Crystal	Symmetry	Case	Functional	Result	observed
monoclinic Hg3BrF5	Cm	-	HSE06	calculated band gap 1.79 eV	-
orthorhombic SrAl2Si	Cmcm	-	r2SCAN+rVV10	density 3.17 g/cm³; cohesive energy 3.91 eV/atom; states at Fermi level 0.256 per eV per atom	-
triclinic Hg2WTe2O8	P-1	-	r2SCAN	formation energy -1.25 eV/atom	-
K2TcH9	P-62m	-	HSE06	calculated least direct gap 6.12 eV	-
orthorhombic ZnGeN2	Pna21	-	r2SCAN	electronic permittivity 5.52; lowest optical vibration at Γ 131 cm⁻¹; highest vibration at Γ, with the longitudinal shift 822 cm⁻¹	-
orthorhombic Cu2SO4	Fddd	-	r2SCAN+D4	holes' least distance to the next band, among the states near their edge 0.00 eV; hole mass in the lightest direction 2.37 mₑ; hole mass in the heaviest direction 5.21 mₑ; holes' distance to the next band at their edge 0.31 eV	-
orthorhombic Y4B5C4	Immm	-	linear response in r2SCAN	electron-phonon coupling λ 0.62	-
NbGaGe	Fdd2	-	r2SCAN	phonon-limited resistivity at 300 K along the best direction in r2SCAN 20.17 μΩ cm; ratio of the highest to the lowest resistivity by direction in r2SCAN 1.05; phonon-limited resistivity at 77 K by Ziman's formula in r2SCAN 2.93 μΩ cm; rise of the phonon-limited resistivity with temperature at 300 K in r2SCAN 0.367 % per K; Drude lifetime of the electrons at 300 K in r2SCAN 12.7 fs; plasma energy in r2SCAN 4.33 eV	-
Na2InO2F	P63/mmc	-	r2SCAN	formation energy -2.22 eV/atom	-
trigonal KLiCd2Bi2	P-3m1	temperature: 300, doping: 20	r2SCAN	conductivity mass with 10²⁰ electrons per cm³ at 300 K 0.19 mₑ; complexity factor with 10²⁰ electrons per cm³ at 300 K 1.9; conductivity mass with 10²⁰ holes per cm³ at 300 K 0.35 mₑ; complexity factor with 10²⁰ holes per cm³ at 300 K 9.1; peak power factor with holes at 300 K for 10 fs along the best axis 26.9 μW/(cm K²)	-
trigonal NiPdSb2	P-3m1	element: Sb	r2SCAN+rVV10, harmonic	root-mean-square displacement of Sb along one axis at 298 K by r2SCAN with dispersion forces 0.078 Å	-
B2 ZrRh	-	-	r2SCAN	volume 17.7 Å³/atom	volume 17.24 Å³/atom (diffraction)
orthorhombic SrBr2	Pca21	-	r2SCAN	electronic permittivity 3.06; lowest optical vibration at Γ 32 cm⁻¹; highest vibration at Γ, with the longitudinal shift 186 cm⁻¹; mean frequency of the polar vibrations 68 cm⁻¹	-
CaTaVO6	P1	-	r2SCAN+rVV10	density 5.31 g/cm³; energy above competing phases 41 meV/atom; cohesive energy 6.67 eV/atom	-
monoclinic NaAsF6	Cm	-	r2SCAN	formation energy -2.56 eV/atom	-
hexagonal MgAu3	P63/mmc	-	r2SCAN	resistivity at 300 K 7.2 μΩ cm	-
orthorhombic NaOH·2H2O	Amm2	-	r2SCAN+rVV10	lowest optical vibration 81 cm⁻¹; highest vibration at Γ, with the longitudinal shift 3770 cm⁻¹; frequency of Na in step with its own copies 174 cm⁻¹	-
TlScGa2O6	Cm	-	HSE06	magnetic moment 0.00 μB/atom	-
rhombohedral Sn2SeBr2	R-3m	-	a calculation of effective masses (r2SCAN on HSE06+D3's structure, without spin-orbit coupling)	mean hole mass 0.41 mₑ; density-of-states mass of the electrons 0.33 mₑ; electron mass in the lightest direction 0.23 mₑ; electron mass in the heaviest direction 0.84 mₑ; electrons' distance to the next band at their edge 1.27 eV; density-of-states mass of the holes 0.39 mₑ	-
monoclinic Na2Be3O4	C2	-	r2SCAN	energy above competing phases 49 meV/atom	-
rock-salt PbTe	Fm-3m	-	r2SCAN+rVV10	volume 34.2 Å³/atom	volume 33.60 Å³/atom (diffraction)
Rb2NaErF6	Fm-3m	-	r2SCAN	density 4.66 g/cm³; energy above competing phases -6 meV/atom	-
orthorhombic GeTeS	I212121	-	r2SCAN+rVV10	formation energy -0.19 eV/atom	-
tetragonal Th2In	I4/mcm	-	r2SCAN	formation energy -0.28 eV/atom	-
SrLuCuTe3	Cmcm	-	r2SCAN	density 6.72 g/cm³; energy above competing phases -6 meV/atom; cohesive energy 4.16 eV/atom	-
orthorhombic YRhP	Pnma	-	BEEF-vdW	volume 17.4 Å³/atom	-
tetragonal Pb2SbTe	P4/mmm	-	r2SCAN	density 8.29 g/cm³; cohesive energy 2.81 eV/atom; states at Fermi level 0.505 per eV per atom	-
orthorhombic Li3Ba2BiTe3	Pmm2	-	r2SCAN+rVV10, from the Fermi surface	mean plasma frequency 3.86 eV	-
tetragonal YbCuSb2	P4/nmm	-	PBEsol	product of λ and the phonons' mean square energy 35 meV²; logarithmic mean energy of the phonons that couple 8.7 meV	-
TaNbO4Br2	Pm	-	HSE06+D3	formation energy -2.26 eV/atom	-
tetragonal MgIn2S4	P4122	-	r2SCAN	calculated least direct gap 1.71 eV	-
trigonal LaBi2Te3I3	P31m	-	HSE06+D3	formation energy -0.81 eV/atom	-